DFT results

* Al4 Mn3 Ni1 [Pmmm]: r2SCAN meta-GGA calculated electronic band gap 0.0 eV
* Ag3 Ca2 Ga2 [C2/m]: r2SCAN meta-GGA imaginary part of the dielectric constant due to interband transitions at 3 eV 5.8, imaginary part of the dielectric constant due to interband transitions at 5 eV 4.7
* Hf2 P2 Ti3 [C2/m]: r2SCAN meta-GGA ρλ along the worst axis 36.7 ×10⁻¹⁶ Ω m²
* Co4 Ge1 Mn4 Si3 [Pm]: r2SCAN meta-GGA Co–Si nearest-neighbor distance 2.24 angstrom, Co–Ge nearest-neighbor distance 2.29 angstrom, Mn–Si nearest-neighbor distance 2.55 angstrom
* C₁₂H₁₇NO₄ [C2/c]: r2SCAN+rVV10 calculated Eg (direct) 3.62 eV
* Mn1 Ni3 [Cmmm]: r2SCAN meta-GGA Mn–Ni nearest-neighbor distance 2.50 angstrom, first-neighbor distance r(Ni–Ni) 2.50 angstrom
* As1 Na1 Sr1 [Pnma]: r2SCAN with spin–orbit coupling spin-splitting energy ΔE (VB) 0.00 meV, k-linear spin-splitting coefficient of the valence band 0.00 eV Å, conduction-electron spin splitting 0.00 meV, conduction band spin splitting parameter αc 0.00 eV Å
* Co2 Fe8 Ge1 [C2/m]: r2SCAN meta-GGA on-site magnetic moment m_Co 2.01 μ_B, on-site magnetic moment m_Ge -0.09 μ_B
* Al2 Au1 La1 [Cmcm]: r2SCAN meta-GGA density of states at the Fermi level 0.22 per eV per atom
* HfTiC [P3m1]: r2SCAN meta-GGA DOS at EF with SOC 0.62 per eV per atom, cohesive energy with SOC 6.78 eV per atom
* Ge1 La2 Rh3 [R-3m]: r2SCAN meta-GGA formation energy -0.9 eV per atom
* Cu2 In1 La2 [Pbam]: r2SCAN meta-GGA density of states at the Fermi level 0.80 per eV per atom
* tungsten hexachloride [R-3]: r2SCAN+rVV10 volume 25 Å3/atom; vs experimental value: volume = 25.50 Å³/atom (diffraction)
* Nb1 Rh5 Ti4 [P4/mmm]: r2SCAN meta-GGA shear modulus of elasticity 68.9 GPa, elastic modulus 186 GPa, transverse contraction ratio 0.35, density 8.88 g cm⁻³, bulk modulus −V(∂P/∂V) 207 GPa, universal anisotropy index A^U 0.28
* Co1 F4 Sn1 [P-1]: r2SCAN+U Neel temperature 28 K, T_ord (mean field) 49 K, Weiss temperature θW -51 K, total magnon bandwidth W_mag 8.8 meV, fastest spin-wave speed 3.7 km/s, velocity of the slowest spin waves 1.4 km/s
* inverse spinel nickel manganite [Imma]: r2SCAN+U shifted to the HSE06 gap na(589 nm) 2.77, refractive index nb at 589 nm 3.54, refractive index at 589 nm for light polarized along c 3.11